| crystal | space group | system | expt. | functional | remark | result |
|---|---|---|---|---|---|---|
| BrF3 | Cmc21, no. 36 | - | volume 16.07 Å³/atom (diffraction) | rVV10 | - | volume 16 Å³ per atom |
| Zn2Pb2SeS3 | Pm, no. 6 | - | - | DFT-HSE06 | without LO-TO splitting | highest zone-center phonon frequency 331 cm⁻¹ |
| CaS3 | Aea2, no. 41 | - | - | DFT (LDA) | - | volume 21 Å³ per atom |
| SiN2 | Pa-3 | +1.5% uniaxial strain along [110] | - | DFT-r2SCAN | without LO-TO splitting | highest zone-center phonon frequency 1014 cm⁻¹ |
| La2MnSn | R3m | - | - | DFT-r2SCAN | not the ground state | density 6.408 g/cm³; mean distance to the nearest neighbour 3.028 Å; lattice constant a 4.828 Å; lattice constant c 17.39 Å; mean distance from the Mn site to its 3 nearest neighbours 2.805 Å |
| Pd2GaAl2 | C2/m, no. 12 | - | - | optPBE-vdW | - | volume 17 Å³ per atom |
| Ba6NaCd2In3 | Immm | - | - | PET-OMAD-S (machine-learned potential) | - | lowest optical phonon at the zone centre (negative if imaginary) 10.55 cm⁻¹ |
| TiSiC2 | P63mc, no. 186 | - | - | PET-OMat-S (machine-learned potential) | - | lowest optical phonon at the zone centre (negative if imaginary) 102.4 cm⁻¹ |
| ZrTi | P-6m2 | 1 + 1 superlattice | - | DFT-r2SCAN | - | resistivity times mean free path, ρλ (along c) 13.57 10⁻¹⁶ Ω m² |
| Be2CuInTe4 | I-42m, no. 121 | in the unit cell of Be2CuGaTe4 | - | DFT-r2SCAN | - | mean distance to the nearest neighbour 2.490 Å; mean distance from the In site to its 4 nearest neighbours 2.739 Å |
| FeNiP | P4/nmm, no. 129 | - | - | DFT-r2SCAN | - | formation energy -0.3 eV per atom |
| Mg2NbPd3 | P4/mmm, no. 123 | - | - | r2SCAN+rVV10 | - | calculated band gap 0.0 eV |
| Ba2Sr2As2O | I4/mmm | on the lattice of Ba2Ca2As2O | - | r2SCAN0 | doubtful | calculated smallest direct gap 1.819 eV |
| Cs2MgPbS4 | I-42m | - | - | DFT-HSE06 | - | lowest optical phonon at the zone centre (negative if imaginary) 35.36 cm⁻¹ |
| RbMg4P2As | P4/mmm | +1.2% uniaxial strain along [100] | - | DFT-PBEsol | without LO-TO splitting | highest zone-center phonon frequency 347 cm⁻¹ |
| hexagonal diamond Si | P63/mmc | - | Si (Fd-3m): volume 20.02 Å³/atom (diffraction) | HSE12 | - | volume 20 Å³ per atom |
| Sr6AsN | C2/m, no. 12 | - | - | DFT-HSE06 | - | calculated band gap 0.0 eV |
| NaHS | I4/m | +2.4% biaxial strain in the (001) plane, other dimensions held | - | DFT (LDA) | - | calculated smallest direct gap 2.662 eV |
| Al4P2AsSb | Amm2 | - | - | N12 | - | longitudinal speed of sound in a polycrystal 6.250 km/s; transverse speed of sound in a polycrystal 3.554 km/s; elastic Debye temperature 417.5 K |
| Ti5MoC3N3 | P3m1 | - | - | DFT-HSE06 | - | density of states within about 0.4 eV of the Fermi level 0.262 states/eV per atom |
| Ir10CoNi | I4/mmm | - | - | DFT-r2SCAN | - | lowest optical phonon at the zone centre (negative if imaginary) 79.11 cm⁻¹ |
| SbFeO3 | Pm, no. 6 | - | - | DFT-HSE06 | not the ground state | volume 14 Å³ per atom |
| Ba2PtSe | P4/mmm, no. 123 | - | - | DFT-PBEsol | - | bulk modulus 41 GPa |
| LaIrAl6 | P4/mmm, no. 123 | - | - | DFT-PBEsol | - | bulk modulus 97 GPa |
| InGa4As2P3 | R3m | on the lattice of InAl4As2P3 | - | DFT-r2SCAN | - | lowest optical phonon at the zone centre (negative if imaginary) 46.01 cm⁻¹ |
| BaIn2 | Imma | -1.5% biaxial strain in the (001) plane | - | DFT-r2SCAN | - | longest distance from Ba to its first shell of neighbours 4.379 Å; strain normal to the (001) plane 1.325 % |
| ZrAl2Ge | I4/mmm, no. 139 | - | - | DFT-PBEsol | - | elastic Debye temperature 477.6 K |
| Ag8InSn3 | Imm2 | - | - | r2SCAN+SOC | doubtful: it includes the strain energy of another functional's geometry | energy of mixing from Ag2In and Ag2Sn in the Cmcm structure -6.677 meV/atom |
| Sr2LaNi | P4mm, no. 99 | - | - | PET-OMat-S (machine-learned potential) | - | formation energy 0.0 eV per atom |
| TaZr2Mn | Immm, no. 71 | - | - | TM | - | formation energy 0.1 eV per atom |
| PtPbS2Se | C2/m | - | - | AM05 | doubtful: it includes the strain energy of another functional's geometry | formation energy -0.1 eV per atom |
| FrCsPtH2 | Cmcm, no. 63 | - | - | DFT-PBEsol | - | highest zone-centre vibration of the computed cell 1973 cm⁻¹; energy of mixing from Fr2PtH2 and Cs2PtH2 in the I4/mmm structure 0.420 meV/atom |